First-principles data

Task: estimate the DFT-PBE result for cesium arsenate (Cs₃AsO₄) in I4̄2m.
Answer: V/N 25.5 Å3/atom
Experimentally, Cs3AsO4 (Pnma) has a volume of 23.30 Å³/atom (diffraction).

Task: estimate the DFT-r2SCAN result for TiIn₂TeO₈ in P2.
Answer: V/N 11.7 Å3/atom

Q: What does r2SCAN+U+rVV10 give for FeAgNa₂Cl₆ in P2₁/c?
A: The V/N is 21.7 Å3/atom.

Task: estimate the DFT-PBE result for Pt₂LiK₃O₆ in C2/m (non-spin-polarized).
Answer: V/N 13.1 Å3/atom

Q: What does DFT-r2SCAN give for Ta₂N₃ in Cmcm?
A: The V/N is 10.5 Å3/atom.

Task: estimate the DFT-r2SCAN result for Sn₃SrCs₄Se₉ in R3.
Answer: V/N 36.3 Å3/atom
Experiment gives it a volume of 34.71 Å³/atom (293 K, diffraction).

Task: estimate the DFT-PBE result for CsHIF₇ in P1̄.
Answer: V/N 18.6 Å3/atom
In the lab, CsHIF7 (P-1) shows a volume of 16.32 Å³/atom (120 K, diffraction).

Task: estimate the r2SCAN+rVV10 result for MnMg₃Te₄ in P4̄m2.
Answer: V/N 32.8 Å3/atom

Task: estimate the DFT-PBE result for ScRuZn6 in Fm-3m.
Answer: V/N 15.1 Å3/atom

Q: What does r2SCAN+rVV10 give for Zr₂CSe MAX phase?
A: The V/N is 16.4 Å3/atom.

Q: What does r2SCAN+rVV10 give for Tl₄NaO₂I in C2/c?
A: The V/N is 26.4 Å3/atom.

Task: estimate the DFT-PBE result for barium disilicate (BaSi₂O₅) in Cmc2₁.
Answer: V/N 16.2 Å3/atom
In the lab, BaSi2O5 (Pnma) shows a volume of 15.05 Å³/atom (diffraction).